DFT results

Q: What does HSE06 give for In₃ScS₆ in P2₁/m?
A: The average volume per atom is 20.9 A^3/atom.

Q: What does LDA give for a neutral O interstitial defect in AlBNP in R3m (supercell size: 64 atoms, reference: pure elements) (remark: doubtful: it includes the strain energy of another functional's geometry)?
A: The ΔE_f is -2.65 eV.

Task: estimate the WC result for the (100) surface of NaBeP in P4/nmm (5.6 Å film).
Answer: electron affinity (EA) 3.04 eV

Task: estimate the DSH result for Mg on the Pt site (site 3 of 3) in PtS (platinum(II) sulfide) in P4₂/m (site fraction 1/16).
Answer: calculated largest energy gap near the Fermi level 1.332 eV and calculated HOMO-LUMO energy gap ΔE_HL 1.332 eV
Experimentally, undoped PtS (P42/mmc) has an optical gap of 0.8 eV (300 K, direct).

Task: estimate the r2SCAN+SOC result for LaIrPdGa2 in P4/nmm.
Answer: E_f -0.84 eV/atom

Q: What does r2SCAN+D3(BJ)-ATM give for Bi on the Zr site in ZrV₂O₇ (zirconium vanadate) in Pa-3 (site fraction 1/4)?
A: The calculated largest energy gap near the Fermi level is 1.603 eV and the calculated HOMO-LUMO energy gap ΔE_HL is 0.107 eV.
In the lab, undoped ZrV2O7 (Pa-3) shows an optical gap of 2.05 eV (ceramic, 298 K, UV-vis absorption).

Task: estimate the r2SCAN result for Al₂Pd₄Mg₃ in P-3m1.
Answer: cell parameter a 4.370 Å and cell parameter along the c axis 8.376 Å

Task: estimate the PBEsol result for Ni₄CuRh₃ in Cmmm.
Answer: ρ 10.71 g/cc, mean nearest-neighbour distance 2.528 Å, cell parameter a 7.085 Å, b 7.301 Å, cell parameter along the c axis 3.638 Å and average distance between Ni and its 12 nearest neighbours 2.553 Å

Q: What does TM give for TiW₂Si₂C₅ in P3m1?
A: The density of states N(E) averaged over approximately E_F ± 0.4 eV is 0.424 states/eV per atom.

Q: What does r2SCAN give for Sb on the Ge site in Ta₂HfGe₂ in P4/mbm (site fraction 1/12)?
A: The density of states N(E) averaged over approximately E_F ± 0.4 eV is 0.386 states/eV per atom.

Q: What does SevenNet-l3i5 (machine-learned potential) give for PtPdSeS3 in Cm (remark: doubtful: it includes the strain energy of another functional's geometry)?
A: The E_f is -0.28 eV/atom.

Q: What does HSE12 give for In on the Pd site in Zn₃Pd₂PtZr₃ in P31m (site fraction 1/6)?
A: The density of states N(E) averaged over approximately E_F ± 0.4 eV is 0.443 states/eV per atom.

Task: estimate the r2SCAN+rVV10 result for Lu on the Mg site in geikielite (magnesium titanate) in R-3 (site fraction 1/8).
Answer: energy of substitution -0.82 eV

Q: What does PBEsol give for W₂TaTi in F-43m?
A: The bulk modulus B is 236 GPa.

Task: estimate the HSE06 result for Mg on the Cu site in SnHgCu₂S₂Te₂ in C2 (site fraction 1/8).
Answer: density of states N(E) averaged over approximately E_F ± 0.4 eV 0.175 states/eV per atom

Task: estimate the r2SCAN result for La substituting for Hf in Hf2S in P63/mmc (1 in 16).
Answer: cell parameter a 3.413 Å, cell parameter along the c axis 11.92 Å, doped-site bond distance d_avg, averaged over the 3 nearest neighbours 2.818 Å and relative change in volume per atom 3.417 %

Task: estimate the MACE-MPA-0 (machine-learned potential) result for the Cu₆NiSc₂ (001) surface in C2/m (11.2 Å thick film).
Answer: surface formation energy 1.16 J m⁻²

Task: estimate the HSE06 result for the Rh₅Hf₄Sc (101) surface in P4/mmm (12.6 Å thick film).
Answer: calculated bandgap 0.00 eV

Task: estimate the r2SCAN result for ScNiZn3 in Pm-3m.
Answer: cell parameter a 6.060 Å

Task: estimate the HSE03 result for FeSN in Pmn2₁.
Answer: net spin moment 0.33 Bohr magnetons per atom

Q: What does HSE06 give for the Mo₃Ta₄ (100) surface in C2/m (10.1 Å thick film)?
A: The workfunction is 4.11 eV.

Task: estimate the HSE06 result for Pb substituting for Sn in ZnGa2SnN4 in Pmm2 (1 in 4).
Answer: calculated HOMO-LUMO energy gap ΔE_HL 0.857 eV

Q: What does WC give for SnCa₄GeTe₆ in C2/m (remark: doubtful)?
A: The electron effective mass is 0.13 m₀.

Q: What does HISS give for the (100) surface of In5P2As3 in I-4m2 (8.5 Å film)?
A: The calculated bandgap is 1.89 eV.
As measured, In5P2As3 (alloy, F-43m) has a band gap of 0.79 eV (film, 77 K, photoluminescence).